Computed values

According to PBE+D3(BJ), a Cl-on-S substitution (ClS) in 1T-hafnium disulfide (P$\bar{3}$m1) (1 in every 18 substituted) has a unit cell dimension a of 3.594 Å, a c of 5.791 Å, an average of the 3 shortest interatomic distances from the doping site of 2.669 Å and a ΔV$_{atom}$/V$_{atom}$ of -0.155 %.

At the GGA-PBE level, Pt2Pd3 (C2/m) shows a unit cell dimension a of 9.246 Å, a b-axis lattice constant of 2.789 Å, a c of 6.852 Å, a ρ of 15.31 g cm⁻³, an average nearest-neighbour interatomic distance of 2.779 Å and a lattice parameter β (conventional cell) of 119.5 degrees.

According to GGA-PBEsol, HgZn7S6Te2 (P3m1) has a unit cell dimension a of 3.950 Å and a c of 26.03 Å.

According to GGA-PBE, a Sc-on-Cr substitution (ScCr) in a sheet of GeCrTe$_3$ (1 in every 6 substituted) has a unit cell dimension a of 6.926 Å, a vertical distance between the top and bottom atoms of 3.708 Å, an average of the 6 shortest interatomic distances from the doping site of 2.949 Å and a relative change in area per atom of 0.760 %.

According to GGA-PBEsol, NiCoMn$_2$ (P4/mmm) has a unit cell dimension a of 2.853 Å, a c of 5.656 Å, a ρ of 8.204 g cm⁻³, an average nearest-neighbour interatomic distance of 2.457 Å and a shortest nearest-neighbor distance of 2.450 Å.

According to GGA-PBEsol, a Cd-on-Fe substitution (CdFe) in FeKSe$_2$ (C2/c) (1 in every 8 substituted) has a unit cell dimension a of 7.206 Å, a b-axis lattice constant of 11.37 Å, a c of 5.572 Å, an average of the 4 shortest interatomic distances from the doping site of 2.599 Å and a ΔV$_{atom}$/V$_{atom}$ of 2.575 %.

At the PBE+D3(BJ) level, ReNbS$_3$Te (P3m1) shows a unit cell dimension a of 3.279 Å and a c of 12.09 Å.

According to GGA-PBEsol, SnScSbTe$_4$ (F222) has a unit cell dimension a of 8.539 Å, a b-axis lattice constant of 8.558 Å, a c of 11.99 Å, a ρ of 6.032 g cm⁻³, an average nearest-neighbour interatomic distance of 2.942 Å and an average bond length from Sn to its 6 closest atoms of 3.067 Å.

At the GGA-PBEsol level, inverse Heusler RuMn$_2$Si (remark: doubtful) shows a unit cell dimension a of 5.729 Å, a ρ of 8.442 g cm⁻³, an average nearest-neighbour interatomic distance of 2.481 Å and an average bond length from Si to its 8 closest atoms of 2.481 Å. As measured, RuMn2Si (F-43m) has a = 5.826 Å.

At the r²SCAN level, a Zn-on-Al substitution (ZnAl) in AlRhTh (P$\bar{6}$2m) (11.1% Zn-doped) shows a unit cell dimension a of 7.158 Å, a c of 4.159 Å, an average of the 6 shortest interatomic distances from the doping site of 2.810 Å and a ΔV$_{atom}$/V$_{atom}$ of -0.221 %.

At the GGA-PBEsol level, a N-on-O substitution (NO) (6-fold site) in TiHfSr$_2$O$_6$ (I4/m) (8.33% N-doped) shows a unit cell dimension a of 5.601 Å, a c of 8.120 Å, an average of the 2 shortest interatomic distances from the doping site of 2.045 Å and a ΔV$_{atom}$/V$_{atom}$ of 0.984 %.

At the GGA-PBEsol level, Cd substituting for Al (site 2 of 2) in InAlN2 (P3m1) (1 in 8) shows a unit cell dimension a of 3.348 Å, a c of 10.88 Å, an average of the 4 shortest interatomic distances from the doping site of 2.211 Å and a ΔV$_{atom}$/V$_{atom}$ of 2.239 %.

At the GGA-PBEsol level, tungsten shows a unit cell dimension a of 3.156 Å, a ρ of 19.41 g cm⁻³, an average nearest-neighbour interatomic distance of 2.734 Å and an average bond length from W to its 8 closest atoms of 2.734 Å. Experiment gives it a = 3.165 Å (cubic, 293 K, asymmetric X-ray film method) and a density of 19.3 g/cm³ (bulk).

According to GGA-PBE, a substitutional Bi impurity (BiTe) in tellurium (P3$_1$21) (1 in every 27 substituted) (remark: doubtful: the k-mesh, or the interpolation on it, may be too coarse) has a unit cell dimension a of 4.572 Å, a c of 5.859 Å, an average of the 2 shortest interatomic distances from the doping site of 2.993 Å and a ΔV$_{atom}$/V$_{atom}$ of -1.340 %.

At the GGA-PBEsol level, AlInPSb (Pm) shows a unit cell dimension a of 7.386 Å, a b-axis lattice constant of 4.236 Å, a c of 7.354 Å, a ρ of 4.507 g cm⁻³, an average nearest-neighbour interatomic distance of 2.501 Å and an average bond length from Sb to its 4 closest atoms of 2.690 Å.

At the PBE+D3(BJ) level, PdTa2S3Se3 (Cm) shows a unit cell dimension a of 12.02 Å, a b-axis lattice constant of 3.290 Å, a c of 10.14 Å, a ρ of 7.380 g cm⁻³, an average nearest-neighbour interatomic distance of 2.446 Å and a lattice parameter β (conventional cell) of 115.9 degrees.

At the r²SCAN level, tr6-calcium disilicide shows a unit cell dimension a of 3.869 Å and a c of 30.38 Å. Experiment gives it a = 3.855, c = 30.6 Å (C12).

According to r²SCAN, a C-on-As substitution (CAs) in AlGaAsSb (Pmm2) (1 in every 8 substituted) has a unit cell dimension a of 4.121 Å, a b-axis lattice constant of 4.121 Å, a c of 5.862 Å, an average of the 4 shortest interatomic distances from the doping site of 2.033 Å and a ΔV$_{atom}$/V$_{atom}$ of -3.907 %.

At the GGA-PBEsol level, NbTiO4 (I-4m2) shows a unit cell dimension a of 3.903 Å, a c of 9.551 Å, a ρ of 4.675 g cm⁻³, an average nearest-neighbour interatomic distance of 1.988 Å and a shortest nearest-neighbor distance of 1.987 Å.

At the GGA-PBE level, LuYO$_3$ (P3m1) shows a unit cell dimension a of 3.617 Å and a c of 5.834 Å.

At the GGA-PBE level, a Pb-on-Bi substitution (PbBi) in Mn$_2$SbBi (P$\bar{6}$m2) (12.5% Pb-doped) shows a unit cell dimension a of 4.191 Å, a c of 5.716 Å, an average of the 6 shortest interatomic distances from the doping site of 2.833 Å and a ΔV$_{atom}$/V$_{atom}$ of -0.457 %.

According to GGA-PBE, AlPt (P4/mmm) has a unit cell dimension a of 3.224 Å, a c of 2.840 Å, a ρ of 12.49 g cm⁻³, an average nearest-neighbour interatomic distance of 2.686 Å and a shortest nearest-neighbor distance of 2.686 Å. In the lab, AlPt (P213) shows a density of 12.8 g/cm³ (X-ray).

According to PBE+D3(BJ), ZrPtS2Se2 (Pm) has a unit cell dimension a of 5.767 Å, a b-axis lattice constant of 3.665 Å, a c of 5.940 Å, a ρ of 6.725 g cm⁻³, an average nearest-neighbour interatomic distance of 2.487 Å and a lattice parameter β (conventional cell) of 90.90 degrees.

According to GGA-PBE, γ-titanium aluminide has a unit cell dimension a of 2.826 Å, a c of 4.064 Å, a ρ of 3.829 g cm⁻³, an average nearest-neighbour interatomic distance of 2.826 Å and a shortest nearest-neighbor distance of 2.826 Å. Experimentally, TiAl (tetragonal P4/mmm) has a = 2.826, c = 4.074 Å (phase in multiphase Dy-doped Ti-Al alloy, XRD Rietveld refinement). Experimentally, TiAl (γ, L1_0, P4/mmm) has a density of 3.837 g/cm³.